Computed values

Task: estimate the MGGAC result for the (110) surface of ZrTiPdIn [P4mm] (8.5 Å film).
Answer: work function 4.1 eV

Q: What does DFT-PBEsol give for a (11-20) film of In1 S1 Sc2 (~9 Å thick, indexed on the ordered crystal's axes, outermost S replaced by O)?
A: The work function is 2.9 eV.

Q: What does DFT-r2SCAN give for the (100) surface of RhCo2Pt [I-4m2] (5.5 Å film)?
A: The work function is 4.8 eV.

Q: What does MS1 give for the (100) surface of BaPt2Al2 [P4/nmm] (8.9 Å film)?
A: The work function is 3.3 eV.

Q: What does DFT-HSE06 give for a (10-10)-oriented surface of Ga1 Y1 Zn2 [P6_3/mmc] (d_slab = 11.1 Å)?
A: The work function is 3.0 eV.

Q: What does DFT-r2SCAN give for a (110)-oriented surface of Ba1 Ir1 P1 [Cmce] (d_slab = 9.1 Å) (remark: doubtful)?
A: The work function is 2.8 eV.

Task: estimate the HSE12s+SOC result for a (110)-oriented surface of In1 Pt1 Zn1 [F-43m] (d_slab = 4.3 Å).
Answer: work function 4.4 eV

Task: estimate the DFT (LDA) result for a (11-20)-oriented surface of Ag2 Ba1 Pd1 [R-3m] (d_slab = 9.3 Å).
Answer: work function 3.3 eV

Q: What does DFT-r2SCAN give for a (001) film of Ag3 Au2 Zn6 (slab thickness of about 10 Å, surface indexed in the ordered cell)?
A: The work function is 4.5 eV.

Q: What does HSE06+D3(BJ) give for a sheet of Ni1 Ta1 Te2 [Pmna] (1-layer)?
A: The work function is 4.5 eV.

Q: What does WC give for the (100) surface of Ti2PtSi2 [P4/mbm] (15.4 Å film)?
A: The work function is 3.7 eV.

Q: What does r2SCAN+SOC give for a (101)-oriented surface of Ga5 Pt1 Rh4 [P4/mmm] (d_slab = 8.6 Å)?
A: The work function is 4.1 eV.

Q: What does AM05 give for a (101)-oriented surface of Sn1 V1 W1 [I4/mmm] (d_slab = 9.4 Å)?
A: The work function is 3.4 eV.

Q: What does DFT-PBEsol give for a (110)-oriented surface of Ge2 Pt5 [C2/c] (d_slab = 9.9 Å)?
A: The work function is 5.4 eV.

Task: estimate the DFT-PBEsol result for the (110) surface of IrCoGa2 [P4/mmm] (4.2 Å film).
Answer: work function 4.9 eV

Task: estimate the MS2 result for a sheet of HfTe2 [R-3m] (1 layer) (remark: doubtful).
Answer: work function 4.8 eV

Q: What does DFT-HSE06 give for the (100) surface of SrZn3 [Pmmn] (6.4 Å film)?
A: The work function is 2.1 eV.

Q: What does DFT-PBEsol give for a (001)-oriented surface of Ta6 Ti1 W5 [Immm] (d_slab = 13.6 Å)?
A: The work function is 4.9 eV.

Task: estimate the r2SCAN+SOC result for a (10-10)-oriented surface of Bi2 S1 Y3 [P-3m1] (d_slab = 14.6 Å).
Answer: work function 3.3 eV

Q: What does DFT-PBEsol give for a (0001)-oriented surface of Ru [R-3m] (d_slab = 17.1 Å)?
A: The work function is 5.1 eV.
Experimentally, Ru (P63/mmc) has a work function of 5.4 eV ((0001) face).

Q: What does DFT-r2SCAN give for a (10-11)-oriented surface of Pt4 Rh1 [R-3m] (d_slab = 7.1 Å)?
A: The work function is 5.6 eV.

Q: What does DFT-PBEsol give for a (10-10) film of Al3 Ga2 Ir1 Sc3 (~12 Å thick, indexed on the ordered crystal's axes, outermost Ga replaced by In)?
A: The work function is 3.8 eV.

Task: estimate the r2SCAN+rVV10 result for the (11-20) surface of Sr2Ni3 [P-3m1] (8.1 Å film).
Answer: work function 2.9 eV

Q: What does DFT-r2SCAN give for a (001)-oriented surface of Bi4 S1 Y5 [I4/m] (d_slab = 12.3 Å)?
A: The work function is 3.5 eV.